1. O6 Sn5 in P2_1/c, ε_[001] = -1%, uniaxial: MACE-MPA-0+D3(BJ) (machine-learned potential) strain-induced change in total energy 0.335 meV atom⁻¹, uniaxial stress σ (positive in tension) -0.604 GPa
2. Li5 O1 P1 in F-43m: PBE+D3 m_e* 0.16 m₀
3. beta-copper diarsenate: DFT-PBEsol (remark: not the ground state) mean atomic volume 12 Å³ per atom; vs lab value: Cu2As2O7 (C2/c): volume = 12.40 Å³/atom (293 K, diffraction)
4. potassium hexachloromolybdate(IV) in Fm-3m, +2.25% biaxial strain parallel to (111): SCAN magnetic moment per atom 0.2 μB/atom
5. Ca2 O6 Sn1 Ti1 in R3m: MACE-MPA-0 (machine-learned potential) mean atomic volume 13 Å³ per atom
6. lanthanum hexaboride in Pm-3m: DFT-r2SCAN mean atomic volume 10 Å³ per atom; vs lab value: volume = 10.26 Å³/atom (diffraction)
7. C1 Fe1 Sn1 Ti2 in P4/mmm: MACE-MPA-0 (machine-learned potential) (remark: not the ground state) heat of formation -0.4 eV atom⁻¹
8. β-disodium disulfide, ε_[0001] = +1%, uniaxial: DFT-PBE mean lateral strain ε_lat -0.120 %
9. La1 Sb1 Te1 in P4/nmm, +1.6% (110) biaxial strain, out-of-plane dimension fixed: DFT-PBE (remark: doubtful) DOS within ~0.2 eV of E_F 0.227 states/eV per atom
10. Ca1 I6 Mg2, 2D sheet: DFT-PBE calculated smallest valence-to-conduction band gap at the same k-point 3.705 eV
11. Mo1 O6 W1 in P2_1/m, -0.5% biaxial strain parallel to (001): DFT-PBEsol mean atomic volume 14 Å³ per atom
12. Ge1 Sb2 Se1 Te3, 2D sheet, -2.4% equibiaxial in-plane strain: DFT-PBEsol (remark: doubtful) electron affinity 4.3 eV